First-principles data

In experiments on Ta2Te3 (C2/m), b = 3.5, c = 12.237 Å (powder, Guinier X-ray diffraction, on the paper's own axes). r²SCAN+D3(BJ) predicts that Ta₂Te₃ (C2/m) ((001) in-plane biaxial strain of +1%) has a lattice constant a of 14.75 Å, a b lattice parameter of 3.551 Å, a cell length c of 12.26 Å, a volumetric mass density of 9.239 g/cm3, a mean nearest-neighbour distance of 2.801 Å and a minimum first-shell distance around Te of 2.772 Å.
GGA-PBEsol gives Cs₂Cu₂ZrTe₄ (C222) (-2.25% biaxial strain in (001), no Poisson relaxation) a strain-induced change in total energy of 7.544 meV per atom and an average in-plane stress (σxx + σyy)/2 (tensile > 0) of -1.574 GPa.
GLLB-SC predicts that PbGe2Br6 (C2/m) (remark: doubtful: the cells may differ in a second way, such as a distortion that only some of them made, so their differences needn't come from the stated change) has an electron band mass of 1.09 m_0.
GGA-PBEsol predicts that Ti2TaAl (P4/mmm) has a lowest optical phonon frequency at Γ (imaginary shown as negative) of 178.5 1/cm.
HSE gives Y₂PbSi (Amm2) (remark: doubtful: it includes the strain energy of another functional's geometry) a heat of formation of -0.70 eV atom⁻¹.
HSE gives Sr₃AsClBr₂ (P4/mmm) ((001) in-plane biaxial strain of -0.5%) a lattice constant a of 6.144 Å, a cell length c of 6.291 Å, a volumetric mass density of 3.727 g/cm3, a mean nearest-neighbour distance of 3.072 Å, a minimum first-shell distance around Cl of 3.072 Å and a maximum first-shell Cl–neighbour separation r_max of 3.072 Å.
GGA-PBEsol predicts that NiVO4 (C2/m) (+3% uniaxial strain along [010]) has an electronic DOS in a window of about ±0.4 eV centered on the Fermi energy of 0.382 states/eV per atom and a largest single-site spin moment (m_max) of 0.000 μ_B.
GGA-PBEsol gives Cs2Li4Ac2BiSb3 (Cm) a mean atomic volume of 33.0 A^3/atom.
PET-OMat-S (machine-learned potential) gives AgNi₃In (P1̄) (remark: without LO-TO splitting) a highest-frequency Γ mode without LO–TO splitting of 315 1/cm.
r²SCAN predicts that PtCo2CuRuAl5 (Cm) (-3% uniaxial strain along [010]) has a lattice constant a of 12.15 Å, a b lattice parameter of 3.887 Å, a cell length c of 6.938 Å, a volumetric mass density of 7.426 g/cm3, a mean nearest-neighbour distance of 2.431 Å and a minimum first-shell distance around Al of 2.357 Å.
r²SCAN predicts that Sc₃Ag₂Si₄ (C2/m) has a mean distance d_avg of the 3 nearest atoms from the Ag site of 2.470 Å.
HSE12s gives Ba₃SrZn₃F₁₄ (P31m) a theoretical energy gap of 8.08 eV.